Simulation summary

ZnLa₂MnO₆ (No. 148) was studied in optPBE-vdW, where its V/N equals 12.2 Å³ per atom. Within DFT (PBEsol), Nb₈Sn₃AuC₄ (No. 44) (at 1.5 GPa) is found to have a V/N of 15.2 Å³ per atom. V3RuNi3Si5 (R3m) was studied in DFT (PBEsol), where its V/N equals 13.7 Å³ per atom. Within hybrid DFT (HSE06), Cs₃K₂AgSb₂ (No. 166) is found to have a V/N of 42.6 Å³ per atom. MgMo₅Te₈ (No. 216) was studied in DFT (PBEsol), where its V/N equals 26.0 Å³ per atom. Within MACE-MPA-0 (machine-learned potential), Cs₂MoBr₅I (No. 107) (-2.25% biaxial strain in the (001) plane) is found to have a V/N of 38.0 Å³ per atom. HfSn₄Se₁₀ (No. 164) (+0.75% biaxial strain in the (0001) plane) was studied in rev-vdW-DF2, where its V/N equals 26.3 Å³ per atom. Hg₃SSe₂ (No. 156) (-1% uniaxial strain along [0001]) was studied in DFT (PBEsol), where its V/N equals 27.7 Å³ per atom. Ta2Si5C7 (R3m) was studied in DFT (r2SCAN), where its V/N equals 11.5 Å³ per atom. Within PET-OMat-S (machine-learned potential), AgBC4PN3 (R3m) (-1.2% uniaxial strain along [11-20]) is found to have a V/N of 20.8 Å³ per atom. Within MACE-MPA-0 (machine-learned potential), Sc₂BC₂ (No. 139) is found to have a V/N of 11.7 Å³ per atom. ReTiSe₄ (No. 65) was studied in DFT (r2SCAN), where its V/N equals 21.6 Å³ per atom. Within BLYP, SrNb₂O₆ (No. 162) is found to have a V/N of 15.2 Å³ per atom. In experiments on SrNb2O6 (P21/c), the volume is 13.18 Å³/atom (diffraction). Within DFT (PBEsol), CuZnAs (P63mc) (-1.5% biaxial strain in the (11-20) plane) is found to have a V/N of 17.2 Å³ per atom. CdGa2SiAs4 (I-42m) was studied in r²SCAN-L, where its V/N equals 23.6 Å³ per atom. Within r²SCAN+rVV10, GeAs2Te4 (R-3m) is found to have a V/N of 27.8 Å³ per atom. Within DFT (r2SCAN), AlNb₄Mo₅ (No. 123) is found to have a V/N of 16.5 Å³ per atom. RbKNaP (P63mc) was studied in DFT (PBEsol), where its V/N equals 31.5 Å³ per atom. Y₄AuAsSe₂ (No. 10) (+0.8% uniaxial strain along [010]) was studied in DFT (r2SCAN), where its V/N equals 24.8 Å³ per atom. VW₈ (No. 139) was studied in DFT (PBEsol), where its V/N equals 15.4 Å³ per atom. Cd₃HgZn₄Se₈ (No. 160) (at 4.5 GPa) was studied in DFT (PBEsol), where its V/N equals 23.7 Å³ per atom. Within vdW-DF3-opt1, Y₃NiZn₂Al₃ (No. 189) (-2% uniaxial strain along [0001]) is found to have a V/N of 19.0 Å³ per atom. Within rVV10, VPt₂SSe₅ (No. 156) (spins alternating (0001) planes) is found to have a V/N of 21.3 Å³ per atom. Within DFT (PBEsol), CePtPO (No. 129) (at 4 GPa) is found to have a V/N of 15.2 Å³ per atom.